DFT results

With DFT-PBEsol, we obtain for YScN2 (C2/m) a shortest distance from N to its first shell of neighbours of 2.247 Å and a longest distance from N to its first shell of neighbours of 2.425 Å.
With DFT-PBEsol, we obtain for a sheet of VTe2 a lowest optical phonon at the zone centre (negative if imaginary) of 88.69 cm⁻¹.
With DFT-PBEsol, we obtain for Co₂InSb (P2₁, monoclinic) a spin polarisation near the Fermi level of -49.42 % and a largest spin moment on one atom of 0.798 μB.
Calculations on BeSc2P2Te (P-6m2) with DFT-PBE yield a formation energy of -0.80 eV/atom.
As measured, SnSSe (alloy, P-3m1) has a band gap of 1.59 eV (nanostructure, diffuse reflectance). Calculations on SnSSe (R3m) (on the lattice of WSSe) with vdW-DF-C09 yield a calculated band gap of 0.00 eV.
Calculations on BAlSb₂ (R3m, rhombohedral) ((0001) in-plane biaxial strain of -0.5%) with DFT-r2SCAN yield a volume of 23.5 Å³/atom.
Calculations on CaAuNiP₂ (I-4m2, tetragonal) with DFT-PBE yield a density of states within about 0.2 eV of the Fermi level of 0.277 states/eV per atom.
Calculations on Fe₃PtNi₄ (R-3m, rhombohedral) ((0001) in-plane biaxial strain of +1.5%) with DFT-PBEsol yield a volume of 11.7 Å³/atom.
Calculations on PdSeS (Pca2₁, orthorhombic) (under biaxial strain of +2% in the (001) plane, other dimensions fixed) with rev-vdW-DF2 yield a mean distance to the nearest neighbour of 2.317 Å, a shortest distance from Se to its first shell of neighbours of 2.285 Å and a longest distance from Se to its first shell of neighbours of 2.502 Å.
In the lab, SrZrO3 (Pm-3m) shows a density of 5.48 g/cm³ (cubic, theoretical density) and a = 4.154 Å (cubic perovskite, high-temperature phase, stable above 1360 K). With DFT-r2SCAN, we obtain for cubic SrZrO₃ a density of 5.268 g/cm³, a mean distance to the nearest neighbour of 2.247 Å, a lattice constant a of 4.151 Å and a shortest distance from Zr to another atom of 2.075 Å.
Calculations on Sn₂Si₃Ge₅ (R3m, rhombohedral) with PET-OMAD-S (machine-learned potential) (remark: without LO-TO splitting) yield a highest zone-center phonon frequency of 378 cm-1.
Calculations on In (Im-3m) with PBEsol+SOC yield a density of states within about 0.2 eV of the Fermi level of 0.456 states/eV per atom and a mean Fermi velocity of 15.03 10⁵ m/s.
Calculations on Pb₂Si₂CGe₃ (Cmm2, orthorhombic) with DFT-PBE yield a volume of 23.7 Å³/atom.
With MACE-MPA-0 (machine-learned potential), we obtain for ScAlN₂ (P3m1, trigonal) a volume of 12.4 Å³/atom.
Calculations on monoclinic HfO₂ (P2₁/c, monoclinic) ((100) in-plane biaxial strain of +1.5%) with DFT-PBE (remark: doubtful) yield a hole mass (harmonic mean over directions) of 2.646 m_e.
Calculations on In₃GaSbAs₃ (Pm, monoclinic) ((001) in-plane biaxial strain of -2.25%) with DFT-PBE yield a longest distance from As to its first shell of neighbours of 2.756 Å and a strain normal to the (001) plane of 1.623 %.